First-principles data

PtRb2As2 (space group Cmcm)
functional: HSE06
calculated least direct gap: 1.29 eV

Fe3CuO6 (space group R3)
functional: HSE06
calculated least direct gap: 1.91 eV

C5N4Cl8 (space group I-4)
functional: r²SCAN+D4
calculated least direct gap: 5.06 eV

Pt3Zr3Sb4 (space group I-43d)
functional: HSE06
calculated least direct gap: 1.37 eV

Pt2Na3RbC4 (space group P21/m)
functional: r²SCAN+rVV10
calculated least direct gap: 0.63 eV

YCa2F7 (space group P-1)
functional: PBEsol
calculated least direct gap: 7.38 eV

UO3 (space group C2/m)
functional: r2SCAN
calculated least direct gap: 2.02 eV
experiment: UO3 (P21): band gap 2.17 eV (experimental value quoted from Idriss)

SnS2 (space group P-3m1)
functional: PBE
calculated least direct gap: 1.80 eV
experiment: SnS2 (CdI2 type, P-3m1): smallest direct gap 2.88 eV (single crystal, forbidden direct transitions, optical absorption)

BiRbO2 (space group C2/c)
functional: HSE06
calculated least direct gap: 2.96 eV

SnCu2Tl2S4 (space group Ibam)
functional: HSE06
calculated least direct gap: 1.60 eV

Li2OsO4 (space group I41md)
functional: r2SCAN
calculated least direct gap: 0.54 eV

Ca2BeP2 (space group Pbcm)
functional: HSE06
calculated least direct gap: 1.64 eV

NaAs2O3Cl (space group R3m)
functional: HSE06
calculated least direct gap: 5.53 eV

W3O4Cl8 (space group P1)
functional: r2SCAN
calculated least direct gap: 0.84 eV

corundum-type Ta2Mg4O9 (space group P-3c1)
functional: r2SCAN
calculated least direct gap: 4.85 eV

AuICl (space group Ibam)
functional: HSE06
calculated least direct gap: 1.28 eV

Te15Br2Cl2 (space group C2)
functional: HSE06
calculated least direct gap: 1.04 eV

MnHg3Se4 (space group P-43m)
functional: r2SCAN
calculated least direct gap: 0.08 eV

Cr5SBr8 (space group C2/m)
functional: r2SCAN
calculated least direct gap: 1.07 eV

Ho2Ba3O6 (space group R-3c)
functional: HSE06
remark: 4f levels left out
calculated least direct gap: 4.98 eV

AcOBr (space group P4/nmm)
functional: HSE06
calculated least direct gap: 5.37 eV

NaH3F4 (space group R-3)
functional: HSE06
calculated least direct gap: 10.01 eV

LaLuO3 (space group R-3c)
functional: HSE06
calculated least direct gap: 5.68 eV
density: 8.11 g/cm³
experiment: LaLuO3 (perovskite, Pnma): optical gap 5.6 eV

NaFeO3 (space group Pmc21)
functional: HSE06
calculated least direct gap: 2.66 eV
density: 3.42 g/cm³
energy above competing phases: 348 meV/atom

VAg3S4 (space group Pmn21)
functional: HSE06
calculated least direct gap: 1.60 eV

PdCu2Cl4 (space group P21/c)
functional: HSE06
calculated least direct gap: 1.65 eV

CoBaF4 (space group Cmc21)
functional: r²SCAN+U
calculated least direct gap: 3.96 eV

TiBi2O5 (space group I4mm)
functional: HSE06
calculated least direct gap: 3.50 eV

S2Br2 (space group Aea2)
functional: HSE06
calculated least direct gap: 2.59 eV

C20Sb3O2F5 (space group P1)
functional: r²SCAN+rVV10
calculated least direct gap: 0.25 eV

CuRb3C4 (space group C2/m)
functional: HSE06
calculated least direct gap: 3.57 eV
density: 2.60 g/cm³

NaBiO2 (space group C2/c)
functional: PBE
calculated least direct gap: 1.22 eV